Calculated properties

Crystal; Space group; Case; Method; Remark; Result; measured
Mg2Cu; P6222; -; PET-OMat-S (machine-learned potential); -; volume per atom 18.0 Å³ per atom; Mg2Cu (Fddd): volume = 18.22 Å³/atom (diffraction)
K3Co2O4; Cmcm; -; PBE+U; -; "cell parameter a 6.147 Å; b lattice parameter 9.234 Å; cell parameter along the c axis 10.69 Å"; -
Ti2FePt3; R-3m; -; MACE-MPA-0 (machine-learned potential); -; lowest zone-center optical phonon frequency (negative if imaginary) -61.40 cm-1; -
silver chromium diselenide (AgCrSe2); R3m; -3% (11-20) biaxial strain; PBE; -; "cell parameter a 3.700 Å; cell parameter along the c axis 20.45 Å; calculated density 6.342 g/cm3; mean NN distance 2.506 Å; shortest Cr–neighbor distance in the first coordination shell 2.491 Å; d_max from Cr to its first coordination shell 2.584 Å"; unstrained AgCrSe2 (R3m): a = 3.691, c = 21.22 Å
zirconium germanate (ZrGeO4); P2/c; -; rigid-ion Morse (force field); without LO-TO splitting; highest optical phonon frequency at Γ 976 cm-1; ZrGeO4 (I41/a): highest zone-centre phonon = 802 cm⁻¹ (powder, Raman spectroscopy)
Nb2CAl MAX phase; P63/mmc; -; SevenNet-0 (machine-learned potential); -; volume per atom 14.8 Å³ per atom; -
α-iron; -; +1.5% [110] uniaxial strain; PET-OMat-S (machine-learned potential); -; volume per atom 11.5 Å³ per atom; unstrained Fe (Im-3m): volume = 11.70 Å³/atom (8 K, diffraction)
MgCd2SnO4; Amm2; +2% [010] uniaxial strain; PBE+D3(BJ); -; effective mass of electrons 0.38 m_e; -
L12 PtFe3; Pm-3m; -; PBEsol; -; "electronic density of states near the Fermi level (within about 0.2 eV) 1.163 states/eV per atom; mean Fermi velocity ⟨vF⟩ 3.179 10⁵ m/s; spin polarization P close to the Fermi level -34.35 %; Voigt–Reuss–Hill shear modulus 60.53 GPa; VRH-averaged elastic modulus E 164.2 GPa; c11 224.9 GPa"; -
tetragonal BaTiO3; P4mm; -; PET-OMAD-S (machine-learned potential); -; lowest zone-center optical phonon frequency (negative if imaginary) -117.2 cm-1; -
Zn5Se4Te; I-4m2; -2% biaxial strain in the (100) plane; SevenNet-0 (machine-learned potential); -; "strain energy 5.791 meV per atom; mean in-plane stress (negative in compression) -1.888 GPa"; -
HfWO4; Cmmm; at the lattice parameters of HfVO4; PBEsol; -; "mean NN distance 1.978 Å; avg. NN distance at the W site (6 neighbors) 1.987 Å"; -